First-principles data

Formula; Symmetry; Case; lab value; Theory; Remark; Result
PdSe2; Pa-3; Ni substituting for Pd, 1 in 8; -; HSE06; -; ΔE_sub 0.3 eV
Co5NiRh2; Cm; -; -; GGA-PBEsol; -; "density of states within about 0.4 eV of the Fermi energy 1.287 states/eV per atom; spin polarization around the Fermi energy -36.56 %; largest atomic spin magnetic moment 1.803 μB"
Cs2F7Pa; C2/c; neutral H interstitial defect, 40-atom cell; -; HSE06; doubtful: differences from other cells or methods may come from unequal k-meshes, smearings or other settings; largest atomic spin magnetic moment 0.685 μB
BIr; Cmcm; (100) surface plane, 4.0 Å film; -; MACE-MPA-0 (machine-learned potential); -; surface energy γ 2.3 J/m^2
CrGaSe3; P21/m; -; -; LDA; doubtful: it includes the strain energy of another functional's geometry; ΔH_f -0.4 eV/atom
rhombohedral In2O3; -; vanadium atom occupying an In lattice site, 1 in 16; undoped In2O3 (corundum (α), R-3c): optical gap = 3.7 eV; HSE06; -; "computed largest gap near E_F 1.464 eV; computed energy gap between occupied and unoccupied states 1.462 eV; net μ_spin per cell 2 μB; largest atomic spin magnetic moment 1.686 μB"
Mo3NZn2; P4132; -; -; SevenNet-0+D3(BJ) (machine-learned potential); -; V/N 13 Å³ per atom
As2CuDy; P4/nmm; -; ordered moment = 10 μB (ZrCuSi2 type, for Dy, 2.5 K, neutron powder diffraction); BEEF-vdW; -; "spin polarization around the Fermi energy -63.16 %; largest atomic spin magnetic moment 4.604 μB"
TeSe2; -; Ga substituting for Te in a sheet, 1 in 16; -; AM05; -; "computed largest gap near E_F 0.593 eV; computed energy gap between occupied and unoccupied states 0.000 eV"
C2SiTi3 MAX phase; -; Pd atom occupying a Si lattice site, 1 in 8; -; PET-MAD-S 1.6 (machine-learned potential); -; ΔE_sub 0.3 eV
Zr5Ti3N8; P4/mmm; Nb substituting for Zr (site 3 of 3), 20% Nb; -; LDA; -; density of states within about 0.4 eV of the Fermi energy 0.390 states/eV per atom
Pb4SeSnTe4; R-3m; In atom occupying a Sn lattice site, 1 in 4; -; SevenNet-l3i5 (machine-learned potential); -; ΔE_sub 0.0 eV
Ag2SiTe3; Cm; -; -; r²SCAN; -; "unit cell dimension a 7.752 Å; lattice constant b 13.08 Å; length of lattice vector c 4.353 Å; mass per unit volume 5.693 g cm⁻³; ⟨d_NN⟩ 2.610 Å; mean separation ⟨d⟩ between silicon and its 4 closest neighbors 2.584 Å"
FePt5; P-62m; (10-10) surface plane, 16.5 Å film; -; HSE06; -; electron work function 5.2 eV
HfSiC2; P-4m2; B substituting for C, 1 in 16; -; AK13; -; "net μ_spin per cell 1 μB; largest atomic spin magnetic moment 0.380 μB"
monoclinic C5V6; C2/m; neutral missing C atom (site 2 of 3), 33-atom cell, V-rich; -; r²SCAN+rVV10; -; ΔE_f 0.2 eV
MoS2Te2W; R3m; Bi atom occupying a Mo lattice site, 1 in 4; -; PET-OMat-S (machine-learned potential); doubtful: it includes the strain energy of another functional's geometry; ΔE_sub 3.9 eV
IrSi2Y2; P4/mbm; (100) surface plane, 9.7 Å film; -; HISS+SOC; -; computed band gap 0.0 eV
Y4Ge2N; I4/mmm; -; -; r²SCAN; -; "unit cell dimension a 4.575 Å; length of lattice vector c 15.27 Å; mass per unit volume 5.352 g cm⁻³; ⟨d_NN⟩ 2.558 Å; shortest interatomic distance d_min 2.288 Å"
Co2Cu6Ni2PdPt5; P1; -; -; HSE06; -; total magnetic moment per atom 0.4 μB per atom
Ni5Si; Cmmm; (010) surface plane, 15.3 Å film; -; GGA-PBEsol; -; total magnetic moment per atom 0.1 μB per atom
BaBi2Li4; R-3m; (10-10) surface plane, 7.0 Å film; -; HSE12; doubtful: the cells may differ in a second way, such as a distortion that only some of them made, so their differences needn't come from the stated change; computed band gap 0.4 eV
AsCdCs; P4/nmm; -; -; HSE06; -; "unit cell dimension a 4.677 Å; length of lattice vector c 8.885 Å; mass per unit volume 5.471 g cm⁻³; ⟨d_NN⟩ 3.089 Å; shortest interatomic distance d_min 2.821 Å"
Cu3O4Ti; Cm; (010) surface plane, 7.3 Å film; -; r²SCAN; -; electron work function 5.6 eV
CoPtCu; P4mm; (110) surface, 7.6 Å film; -; GGA-PBEsol; -; "density of states within about 0.2 eV of the Fermi energy 0.791 states/eV per atom; spin polarization around the Fermi energy -52.12 %; largest atomic spin magnetic moment 1.921 μB"
AgGe2Hf; P4/nmm; -; -; HSE06; doubtful: it includes the strain energy of another functional's geometry; ΔH_f -0.3 eV/atom
AuCoCu4Sn6; C2/m; (100) surface plane, 18.7 Å film; -; r²SCAN; -; electron work function 4.6 eV
MgPd2Ga; P4/mmm; neutral Mg-on-Pd antisite, 32-atom cell; -; GGA-PBEsol; -; density of states within about 0.4 eV of the Fermi energy 0.378 states/eV per atom
MgRh2Ta; I4/mmm; (100) surface plane, 4.2 Å film; -; GGA-PBEsol; -; density of states within about 0.2 eV of the Fermi energy 0.763 states/eV per atom
Cs3FO4S; P-43m; neutral interstitial O, 36-atom cell; -; DSH; doubtful: the run may have ended in a false, metastable or unconverged electronic or spin state; "computed largest gap near E_F 4.428 eV; computed energy gap between occupied and unoccupied states 0.000 eV"
Al3Ca3NbO14Si2; P321; Ga atom occupying an Al lattice site, 1 in 6; -; r²SCAN+rVV10; -; ΔE_sub 3.0 eV
HfAuIn; I4/mmm; (110) surface, 4.8 Å film; -; HSE12; -; computed band gap 0.0 eV